Calculated properties

compound & symmetry & case & method & remark & result & measured \\
\hline
rhombohedral ordered Ga0.75Al0.25N & R3m, #160 & S on the N site (site 4 of 4), 1 in 16 & r2SCAN+D3(BJ) & - & computed maximum gap around the Fermi energy 1.916 eV; computed occupied-unoccupied gap 0.000 eV & Ga0.75Al0.25N (alloy, P63mc): band gap 3.95 eV (film, 106 nm, 300 K, spectroscopic ellipsometry) \\
orthorhombic InGa2N3 & Pmn21, #31 & Pb on the In site, 1 in 4 & RS-DDH & doubtful: the cells may be in different spin or electronic states, so their differences needn't come from the stated change & computed maximum gap around the Fermi energy 0.324 eV & - \\
hexagonal LaSF & P-6m2, #187 & - & HSE06 & - & computed maximum gap around the Fermi energy 2.556 eV; computed occupied-unoccupied gap 2.556 eV & LaSF (P4/nmm): band gap 2.71 eV (powder, diffuse reflectance) \\
Mo4STe7 & P1 & neutral Te vacancy (site 7 of 7), 24-atom cell & r2SCAN+rVV10+SOC & - & computed maximum gap around the Fermi energy 0.220 eV; computed occupied-unoccupied gap 0.220 eV & - \\
trigonal GaAl2BP4 & P3m1, #156 & Zn on the B site, 1 in 4 & PBEsol & - & computed maximum gap around the Fermi energy 0.358 eV; computed occupied-unoccupied gap 0.000 eV & - \\
monoclinic Pb6SSe3Te2 & C2/m, #12 & neutral Pb interstitial, 36-atom cell & B3LYP & - & computed maximum gap around the Fermi energy 0.974 eV; computed occupied-unoccupied gap 0.974 eV & - \\
monoclinic K2LiBO3 & C2, #5 & Hg on the B site, 1 in 4 & HSE06 & - & computed maximum gap around the Fermi energy 2.534 eV; computed occupied-unoccupied gap 1.982 eV; total magnetic moment per cell 1 Bohr magnetons; maximum spin magnetic moment on a single atom 0.734 Bohr magnetons & - \\
tetragonal ordered Mg0.25Zn0.75O & I4/mmm, #139 & neutral vacancy on the O sublattice (next to 2 Mg and 4 Zn), 40-atom cell & PBEsol & - & computed maximum gap around the Fermi energy 1.393 eV; computed occupied-unoccupied gap 1.393 eV & Mg0.25Zn0.75O (alloy, wurtzite, P63mc): band gap 3.8 eV (film, 300 K, optical absorption) \\
orthorhombic ordered Al2Ge0.5Si0.5O5 & Amm2, #38 & neutral vacancy on the O sublattice (site 5 of 6), 48-atom cell & GW (G₀W₀@r2SCAN) & - & computed maximum gap around the Fermi energy 6.651 eV; computed occupied-unoccupied gap 6.651 eV & - \\
orthorhombic PbCd2Te3 & Pmn21, #31 & In on the Pb site, 1 in 4 & HSE06 & - & computed maximum gap around the Fermi energy 0.614 eV; computed occupied-unoccupied gap 0.000 eV & - \\
monoclinic Li2MnF5 & C2/c, #15 & neutral vacancy on the Mn sublattice, 32-atom cell & TM & - & computed maximum gap around the Fermi energy 1.203 eV; computed occupied-unoccupied gap 1.203 eV & - \\
breyite (CaSiO3) & P-1, #2 & - & PBEsol & - & computed maximum gap around the Fermi energy 4.840 eV; computed occupied-unoccupied gap 4.840 eV & - \\
MgAgAs-type TiPtGe & - & - & MVS & - & computed maximum gap around the Fermi energy 0.993 eV; computed occupied-unoccupied gap 0.993 eV & - \\
InGa5As4Sb2 & Pmm2 & - & HSE06 & - & computed maximum gap around the Fermi energy 0.583 eV; computed occupied-unoccupied gap 0.583 eV & - \\
Sb2AsS2 & C2/m & Zn substituting for S (3-fold site), 25% Zn & HISS+SOC & - & computed maximum gap around the Fermi energy 0.621 eV; computed occupied-unoccupied gap 0.621 eV & - \\
tetragonal Ag5PO4Te & P4/nmm, #129 & Si on the P site, 1 in 4 & r2SCAN & - & computed maximum gap around the Fermi energy 0.725 eV; computed occupied-unoccupied gap 0.000 eV & - \\
zircon-type ScVO4 & I41/amd & Se substituting for O, 1 in 24 & HSE06 & - & computed maximum gap around the Fermi energy 2.893 eV; computed occupied-unoccupied gap 2.893 eV & undoped ScVO4 (I41/amd): optical gap 3.49 eV (77 K, lowest band of the luminescence excitation spectrum) \\
triclinic ordered W0.75Mo0.25S1.25Te0.75 & P1, #1 & - & rVV10 & doubtful: it relaxed to a cell whose proportions differ from the given one's by over 8% & computed maximum gap around the Fermi energy 0.665 eV; computed occupied-unoccupied gap 0.665 eV & - \\
half-Heusler ZrPdGe & - & Cu on the Pd site, 1 in 16 & HSE06 & - & computed maximum gap around the Fermi energy 0.705 eV; computed occupied-unoccupied gap 0.000 eV & - \\
weberite Sr2Sb2O7 & - & F on the O site (site 2 of 3), 1 in 28 & PBEsol & - & computed maximum gap around the Fermi energy 1.271 eV; computed occupied-unoccupied gap 0.000 eV & undoped Sr2Sb2O7 (Imma): band gap 3.86 eV \\
Zn2SeTe & P1 & P substituting for Se (site 1 of 2), 1 in 8 & LDA & - & computed maximum gap around the Fermi energy 0.906 eV; computed occupied-unoccupied gap 0.000 eV & undoped ZnSe0.5Te0.5 (alloy, F-43m): band gap 2.3 eV \\
Pb4SeTe3 & Pm & neutral Se-on-Te antisite (site 1 of 3), 32-atom cell & DD-r2SCANH & - & computed maximum gap around the Fermi energy 0.709 eV; computed occupied-unoccupied gap 0.709 eV & - \\
rhombohedral ordered Zr0.5Ti0.5NiGe & R3m, #160 & - & PBEsol & - & computed maximum gap around the Fermi energy 0.676 eV; computed occupied-unoccupied gap 0.676 eV & - \\
triclinic InMnF3 & P-1, #2 & - & HISS & not the ground state & computed maximum gap around the Fermi energy 3.142 eV; computed occupied-unoccupied gap 3.142 eV; maximum spin magnetic moment on a single atom 4.401 Bohr magnetons & - \\